First-principles data

When ordered In0.25Ga0.75P0.5As0.5 in #8 is calculated with PBEsol+D3(BJ), the theoretical smallest direct gap is 0.611 eV.
We ran r2SCAN+D3(BJ) on TaZr2Ru4Ge2Si2 in #71 and found that its DOS within ~0.4 eV of E_F is 0.497 states/eV per atom.
We ran PET-OMAD-S (machine-learned potential) on Rb3Cs3Cd6AsP5 in P31m (-2.25% uniaxial strain along [1-100], other dimensions held) and found that its strain energy E_s is 4.009 meV/atom and its uniaxial stress σ (positive in tension) is -1.821 GPa.
We ran DFT (PBEsol) on Fe14CoNi in I4/mmm and found that its theoretical E_g is 0.00 eV.
We ran PET-OMat-S (machine-learned potential) on Cu4Ge2TeSSe4 in Cm (-2% biaxial strain in the (010) plane) and found that its volume per atom is 22.0 Å3/atom.
We ran r2SCAN meta-GGA on ThCuPO in #129 (biaxially strained by -2% in the (110) plane) and found that its DOS within ~0.2 eV of E_F is 0.035 states/eV per atom, its strain energy E_s is 10.30 meV/atom and its average of the two in-plane principal stresses (tension taken as positive) is -5.219 GPa.
We ran HSE06 hybrid DFT on ordered Na0.5Li0.5CaBr3 in #146 (lattice parameters set to NaLiCa2Cl6 values) and found that its theoretical E_g is 6.34 eV.
We ran HSE06 hybrid DFT on lanthanum scandate in #13 and found that its theoretical E_g is 4.89 eV. As measured, LaScO3 (Pnma) has a band gap of 6.0 eV (onset of optical conductivity).
When C4H6O4 in #14 is calculated with DSH, the theoretical E_g is 8.56 eV.
When TiMnV4Mo2 in #59 (biaxially strained by -2.4% in the (001) plane) is calculated with r2SCAN meta-GGA, the volume per atom is 13.6 Å3/atom.
We ran r2SCAN meta-GGA on In6PAs5 in #146 and found that its median optical transition energy E_med is 3.595 eV.
We ran MS1 on Zn2AuAl in #123 and found that its volume per atom is 15.3 Å3/atom.